DFT results

[r2SCAN meta-GGA] H2 Mn1 N6 V11 (Imm2, #44): incompressibility = 197 GPa
[r2SCAN meta-GGA] CoSn (P63/mmc): formation energy = 0.1 eV/atom [observed: CoSn (P6/mmm): formation enthalpy = -7 kcal/mol (298 K)]
[r2SCAN meta-GGA] Bi2 Ca1 S6 Zr1 (P2/c, #13): computed direct band gap = 2.04 eV
[r²SCAN+U] Cu3 Fe1 La1 O12 Tc3 (R-3, #148): formation energy = -1.8 eV/atom
[r2SCAN meta-GGA] C8 Ta2 Tc7 W1 Zr6 (Pmm2, #25): modulus of elasticity in shear = 154.5 GPa, Young's modulus (Y) = 389 GPa
[r2SCAN meta-GGA] Zr2GeO6 (Pbcn): D_calc = 6.05 g cm⁻³, energy relative to competing phases = 49 meV atom⁻¹, cohesive energy per atom = 6.65 eV/atom
[r2SCAN meta-GGA] GeMoO4 (R-3m): mean atomic volume = 13 Å^3/atom
[r2SCAN meta-GGA] Fe1 Ni3 (P6₃/mmc, #194): incompressibility = 213 GPa
[r2SCAN meta-GGA] aluminium sulfide (Al₂S₃) (Cc, #9): D_calc = 2.28 g cm⁻³, energy relative to competing phases = -67 meV atom⁻¹, cohesive energy per atom = 4.45 eV/atom [observed: Al2S3 (P61): cohesive energy = 4.59 eV per atom (heats of formation); Al2S3 (wurtzite): density = 2550 kg/m³]
[r2SCAN meta-GGA] breithauptite (nickel antimonide) (P6₃/mmc, #194): mean atomic volume = 17 Å^3/atom [observed: volume = 17.22 Å³/atom (diffraction)]
[r²SCAN+U] Fe1 In2 Mn1 O6 (P31m, #157) (remark: the magnetic order is undecided): maximum magnetic moment on an individual atom = 3.91 μB, magnetic polarization J = 0.03 T, energy of the lowest non-ferromagnetic order relative to the ferromagnetic state = -92 meV per magnetic atom
[HSE06 hybrid DFT] As2 Ca1 Mg2 (P-3m1, #164): formation energy = -1.1 eV/atom
[r2SCAN meta-GGA] HgF2 (P42/mnm): mean atomic volume = 17 Å^3/atom [observed: HgF2 (Fm-3m): volume = 14.17 Å³/atom (diffraction)]
[r2SCAN meta-GGA] As1 Gd1 O3 (P6₃/mmc, #194): formation energy = -2.2 eV/atom
[r2SCAN meta-GGA] Mg5 O3 (I4/mmm, #139): magnetic moment per atom = 0.0 Bohr magnetons per atom
[r2SCAN meta-GGA] LuAlO2F2 (C2/c): magnetic moment per atom = 0.0 Bohr magnetons per atom
[r2SCAN meta-GGA] Ti4Mn2Al (R-3m): D_calc = 4.84 g cm⁻³, energy relative to competing phases = 75 meV atom⁻¹, cohesive energy per atom = 4.28 eV/atom, density of states at the Fermi level = 0.85 per eV per atom
[r2SCAN meta-GGA] N2 S2 Sr1 Zr2 (R-3m, #166): mean atomic volume = 17 Å^3/atom
[r2SCAN meta-GGA] As1 Ba1 Cu1 Mn1 Te1 (P4/nmm, #129): D_calc = 6.18 g cm⁻³, energy relative to competing phases = 127 meV atom⁻¹, cohesive energy per atom = 3.76 eV/atom
[r²SCAN with spin-orbit coupling] Bi2 Sb2 Se3 (R-3m, #166): E_inv (r2SCAN, negative for inverted bands) = -1.20 eV
[r²SCAN+U] O6 Si5 (P-4m2, #115): formation energy = -2.4 eV/atom
[r2SCAN meta-GGA] Mn1 V4 (I4/m, #87): mean atomic volume = 13 Å^3/atom
[HSE06 hybrid DFT] Au1 Cs2 Sn1 (I-42m, #121): computed E_gap = 1.0 eV
[r2SCAN meta-GGA] Zn2PN3 (Cc): incompressibility = 193 GPa